Crystal; Symmetry; Case; Method; Remark; Result; lab value
rhombohedral In2SnSb; R3m, #160; -; MACE-MPA-0 (machine-learned potential); -; bulk modulus 32 GPa; -
CuAu-I ordered InGaAs2; P-4m2; -; HSE06; -; computed smallest direct gap 0.665 eV; Ga0.5In0.5As (alloy, F-43m): band gap 0.75 eV
cubic Sn3Ge5; P-43m, #215; -; PBEsol; -; "density of states within about 0.4 eV of the Fermi level 0.082 states/eV per atom; highest zone-centre vibration of the computed cell 241.9 cm⁻¹; energy of mixing from Ge and Sn in the Fd-3m structure 41.25 meV/atom"; -
monoclinic TiSi3O8; P2/m, #10; -; PET-OMAD-S (machine-learned potential); without LO-TO splitting; highest zone-center phonon 914 cm-1; -
Zr2Al; I4/mcm; -; optB86b-vdW; -; density of states within about 0.2 eV of the Fermi level 1.174 states/eV per atom; -
CrB-type niobium monoboride; -; (001)-plane biaxial strain: -0.8%; HSE06; without LO-TO splitting; highest zone-center phonon 594 cm-1; -
Zr2Co; I4/mcm; -; HSE06; -; volume 18.3 Å³/atom; volume 18.62 Å³/atom (diffraction)
hexagonal CaZnOS (calcium zinc oxysulfide); P6_3mc, #186; -; SCAN; doubtful: it includes the strain energy of another functional's geometry; formation energy -2.11 eV/atom; -
half-Heusler lithium zinc arsenide; -; +2% [110] uniaxial strain; SCAN+rVV10; -; "energy relative to the unstrained cell 2.303 meV/atom; uniaxial stress, positive in tension 2.260 GPa"; -
hexagonal Ti2NbSi3; P-6m2, #187; -; PBEsol; -; "density 5.042 g/cm³; mean distance to the nearest neighbour 2.657 Å; lattice constant a 2.882 Å; lattice constant c 12.50 Å; mean distance from the Si site to its 12 nearest neighbours 2.774 Å"; -
cubic PdV; Pm-3m, #221; -; PBEsol; -; magnetic moment 1.07 μB/atom; -
tetragonal Al5P2AsN2; I-4m2, #119; at 1.5 GPa; r2SCAN; -; volume 15.9 Å³/atom; -
tetragonal NbCrN; P4/nmm, #129; +1% [001] uniaxial strain; MACE-MPA-0 (machine-learned potential); -; lowest optical phonon at the zone centre (negative if imaginary) 118.7 cm⁻¹; -
orthorhombic Pt2B; Pnnm, #58; -; PBEsol; -; volume 12.9 Å³/atom; -
orthorhombic BeHgCdTe3; Imm2, #44; -; r2SCAN50; -; computed smallest direct gap 3.543 eV; -
rhombohedral ZnSnBr6; R-3, #148; -; mTASK; -; hole mass (harmonic mean over directions) 0.846 m_e; -
monoclinic AuPS2; Pm, #6; (100)-plane biaxial strain: -1%; DD-r2SCANH; -; computed smallest direct gap 2.035 eV; -
monoclinic Ta2Li; P2_1/m, #11; at 10 GPa; CHGNet 0.3.0 (machine-learned potential); doubtful: it relaxed to a cell whose proportions differ from the given one's by over 8%; lowest optical phonon at the zone centre (negative if imaginary) 59.95 cm⁻¹; -
rhombohedral BaTlSCl; R3m, #160; -; rVV10; -; volume 33.8 Å³/atom; -
orthorhombic In2SnO5; Cmcm, #63; -; PET-OMAD-S (machine-learned potential); without LO-TO splitting; highest zone-center phonon 732 cm-1; -
tetragonal YRuSi; P4/nmm, #129; -; r2SCAN; -; density of states within about 0.2 eV of the Fermi level 0.588 states/eV per atom; -
tetragonal Nb3TaMo4; P4/mmm, #123; -; PBEsol; -; volume 16.3 Å³/atom; -
CSi2Ge3; Imm2; -; PBEsol; -; bulk modulus 100 GPa; -
PdAuAgCu; I-4m2; -; r2SCAN; -; "density of states within about 0.2 eV of the Fermi level 0.275 states/eV per atom; mean Fermi velocity 9.839 10⁵ m/s"; -